DFT results

Co substituting for Mn in La2MnAuN (P4/mmm) (16.7% Co) was studied in HSE06 (remark: doubtful), where its total spin magnetic moment of the cell equals 16.4 μB and its largest local spin magnetic moment μ_spin equals 3.949 μB.
SnGe2Si3C2 (Pm, monoclinic) was studied in PBEsol, where its reflectivity at 589 nm equals 44.37 %, its 589 nm refractive index equals 3.717, its imaginary refractive index (589 nm) equals 2.116, its 193 nm refractive index equals 1.123 and its imaginary refractive index (193 nm) equals 2.688.
CsRbNa4AsP (C2) was studied in rMS-RPBEl, where its directionally averaged hole effective mass (harmonic mean) equals 1.221 m0.
ZrCoGe (Pnma, orthorhombic) was studied in HSE06, where its calculated energy gap equals 0.00 eV.
Within PBEsol, a substitutional Zn impurity at the Ga site (next to 4 As) in ordered GaAs0.8Sb0.2 (I-4, tetragonal) (site fraction 1/20) (remark: doubtful) is found to have a substitution energy E_sub of 0.46 eV.
VB (Pnma, orthorhombic) was studied in LDA, where its average DOS within approximately ±0.4 eV of the Fermi level equals 0.311 states/eV per atom.
Within SCAN+rVV10, a (001) slab of LaPt2Ge (Cmcm, orthorhombic) (thickness t = 12.5 Å) is found to have a work function of 3.63 eV.
Within r²SCAN+SOC, a neutral Pd-on-Zr antisite in ZrPtPd2 (P4/mmm, tetragonal) (cell size N_atoms = 32) (remark: doubtful: the average over energy may be far from the value at the Fermi level itself, and can even change the other way) is found to have an average DOS within approximately ±0.4 eV of the Fermi level of 0.404 states/eV per atom.
A substitutional Ge impurity at the S site (2-fold site) in orthorhombic Sb2S3 (site fraction 1/24) was studied in HISS, where its calculated largest E_g near the Fermi energy equals 1.485 eV and its calculated energy gap between occupied and unoccupied states equals 1.485 eV. In the lab, undoped Sb2S3 (orthorhombic stibnite, Pnma) shows a band gap of 1.7 eV (single crystal, optical absorption).
A substitutional Al impurity at the Ga site in alpha-AgGaO2 (site fraction 1/13) was studied in HSE06, where its calculated largest E_g near the Fermi energy equals 2.086 eV and its calculated energy gap between occupied and unoccupied states equals 2.086 eV. Experiment gives undoped AgGaO2 (α, delafossite, R-3m) a band gap of 2.38 eV.
Within PBEsol, ZrTi2GeO8 (Cmm2) is found to have a calculated energy gap of 1.61 eV.
Li2CuO2 (C2/m, monoclinic) was studied in HSE06, where its calculated energy gap between occupied and unoccupied states equals 2.911 eV and its largest local spin magnetic moment μ_spin equals 0.668 μB. Experimentally, Li2CuO2 (Immm) has an ordered moment of 0.92 μB (for Cu, very low temperature).
Br substituting for S (site 1 of 3) in BeLa3LuS7 (P63) (1 in 14) was studied in PET-OMat-S+D3(BJ) (machine-learned potential), where its substitution energy E_sub equals 0.19 eV.
Within v2-sregTM, the (010) surface of FeRhS4 (P21/c) (11.0 Å film) is found to have a net magnetic moment μ of 0.16 μ_B/atom.
Within optB88-vdW, a neutral vacancy on the Sb sublattice in InSbTe2 (P4/mmm, tetragonal) (cell size N_atoms = 32) is found to have a calculated energy gap between occupied and unoccupied states of 0.000 eV.
CoAg (P-3m1, trigonal) was studied in MACE-MPA-0 (machine-learned potential), where its elastic tensor component C44 equals 33.38 GPa, its polycrystalline Poisson's ratio ν (Hill average) equals 0.339, its v_L (polycrystal) equals 4.400 km s⁻¹, its aggregate shear-wave velocity V_S equals 2.170 km s⁻¹ and its θ_D^el equals 295.8 K.